Calculated properties

## N1 Ru1 V2 in P6₃/mmc, No. 194
r²SCAN results
bulk modulus: 289 GPa

## Ni2 Sc3 Si3 in Cmcm, No. 63
r²SCAN results
phonon-limited resistivity at 300 K along the best direction in r2SCAN: 33.77 μΩ cm

## Al1 Ga2 N3 in Cmc2₁, No. 36
HSE results
computed least direct gap: 4.00 eV
experimental value: Al1 Ga2 N3 (alloy, P63mc): band gap 4.09 eV (film, photoluminescence peak)

## Bi1 Ge4 Te5 in R-3m, No. 166
G0W0@r2SCAN results
narrowing of the bands at the Fermi level by G0W0 from r2SCAN: -3 %
occupied bandwidth by G0W0 from r2SCAN: 9.51 eV
quasiparticle weight Z at the Fermi level by G0W0 from r2SCAN: 0.749

## TbCu2In in Fm-3m
r2SCAN+rVV10 results
mean ε2 of the transitions between bands from 800 to 2500 nm: 22.2
mean absorption of a small sphere in water from 700 to 1350 nm: 7.0 μm² per μm³
mean absorption of a small sphere in water from 400 to 700 nm: 16.8 μm² per μm³

## Ba1 P2 Sn2 in P4₂mc, No. 105
r²SCAN results
energy of formation: -0.6 eV/atom

## Mg4Pt2GaGe in P4/mmm
r²SCAN results
ratio of the second-greatest to the greatest of the three principal plasma energies: 1
share of sunlight that a flat surface absorbs: 20 %
transmittance of daylight through a film 10 nm thick: 23 %
plasmonic quality −ε1/ε2 at 633 nm: 1.18
reflectance at 633 nm: 77 %
contrast of the reflectance between polarisations at 633 nm: 0 points

## C3 Hf2 Sc1 in P-3m1, No. 164
r2SCAN, intrinsic part, bands filled at 300 K results
spin Hall conductivity in r2SCAN with the spin along its own flow: 16 ħ/e S/cm
spin Hall conductivity in r2SCAN: -179 ħ/e S/cm

## MgZn3Se4 in I-42m, temperature: 300
Boltzmann equation in PBEsol results
mean lattice thermal conductivity at 300 K by the Boltzmann equation in PBEsol: 11.50 W/(m K)
lattice thermal conductivity in its worst direction at 300 K by the Boltzmann equation in PBEsol: 11.50 W/(m K)
ratio of the best direction's lattice thermal conductivity to the worst's at 300 K by the Boltzmann equation in PBEsol: 1.00
mean width of the phonons, as a share of their frequency, at 300 K by the Boltzmann equation in PBEsol: 1.13 %
share of the lattice thermal conductivity that is tunnelling between modes at 300 K by the Boltzmann equation in PBEsol: 1.19 %

## CuAu-ordered GaAlN₂ in P-4m2, No. 115
PBEsol, with the gap widened to HSE06's results
electronic permittivity with the gap widened to HSE06's: 4.6
static permittivity with the gap widened to HSE06's: 8.7

## Bi1 Mo1 O4 in Cmcm, No. 63, (102) surface plane
r²SCAN results
surface energy: 0.8 J/m2

## CsDyO2 in P63/mmc
HSE06, without spin-orbit coupling results
remark: 4f levels left out
computed band gap in the photodiode: 4.18 eV

## KAlO2 in Fd-3m, (111) surface
r²SCAN results
surface energy: 0.9 J/m2

## α-Ti₃SiC₂
r2SCAN, from the optical spectrum results
plasma energy of the free electrons: 4.29 eV

## O2 Sb2 Sn1 Sr7 in I4/mmm, No. 139, spin polarization neglected
r²SCAN results
density: 4.77 g/cm³
cohesive energy: 3.98 eV/atom

## Ge1 Si1 Te3 in R3, No. 146
rev-vdW-DF2 results
energy of formation: 0.0 eV/atom

## Ge1 Ta2 in I4/mcm, No. 140
r2SCAN+rVV10 results
energy of formation: -0.4 eV/atom

## BiGa2S4 in P4/nnc
r2SCAN's bands fitted to HSE06's (with spin-orbit coupling) results
band gap of the bands used, in HSE06 with spin-orbit coupling: 2.39 eV

## ZrTa3N6 in P21/m
r2SCAN, from the optical spectrum results
plasma energy of the free electrons: 1.89 eV

## Rh3 Te2 in Cmcm, No. 63, (130) surface plane
r2SCAN+rVV10 results
surface energy: 0.9 J/m2

## Ag1 Al1 Ge1 Se4 in I-4, No. 82
r²SCAN results
density: 4.88 g/cm³
energy above competing phases: -1 meV/atom
cohesive energy: 3.48 eV/atom

## Ca1 Lu2 Te4 in P2/m, No. 10
HSE results
computed band gap: 1.2 eV

## C2 Nb2 Ti1 in C2/c, No. 15
r²SCAN results
density: 6.64 g/cm³
energy above competing phases: 53 meV/atom
cohesive energy: 7.26 eV/atom
states at Fermi level: 0.66 per eV per atom

## Na2 P1 Pd1 in Cmcm, No. 63, (100) surface plane
r2SCAN+rVV10 results
surface energy: 0.5 J/m2

## Cd2 Mg1 S1 Se2 in Cmc2₁, No. 36
AMSET without the carriers' screening of phonons (r2SCAN's bands fitted to HSE06's, with spin-orbit coupling) results
share of polar phonons in the pure crystal's scattering of holes at 900 K: 95 %
ratio of the best axis's peak power factor with holes at 900 K by AMSET to the worst axis's at that doping: 3.1
peak power factor with holes at 900 K by AMSET along the best axis: 9.7 μW/(cm K²)
conductivity with 10¹⁹ holes per cm³ at 900 K by AMSET: 4 S/cm
mobility with 10¹⁹ holes per cm³ at 900 K by AMSET: 2 cm²/(V s)

## orthorhombic La₂Ti₂O₇ in Cmc2₁, No. 36
r²SCAN results
net moment: 0.0 μB/atom

## Mg2 Mn3 O8 in C2/m, No. 12
r2SCAN+U results
bulk modulus: 140 GPa

## Ni4O(PO4)2 in P21/c
Boltzmann equation in r2SCAN+U results
share of the lattice thermal conductivity that is tunnelling between modes at 300 K by the Boltzmann equation in r2SCAN+U: 17.39 %
mean width of the phonons, as a share of their frequency, at 300 K by the Boltzmann equation in r2SCAN+U: 2.17 %

## LiSnP in P63mc
HSE results
computed band gap: 1.1 eV

## Al1 Rh3 Zr3 in Cmcm, No. 63
r²SCAN results
net moment: 0.0 μB/atom

## Hf4 N4 Sc1 in I4/m, No. 87
r²SCAN results
density: 11.68 g/cm³
energy above competing phases: 73 meV/atom
cohesive energy: 7.21 eV/atom
states at Fermi level: 0.32 per eV per atom

## scheelite-type CaSeO₄
r2SCAN+rVV10 results
bulk modulus: 94 GPa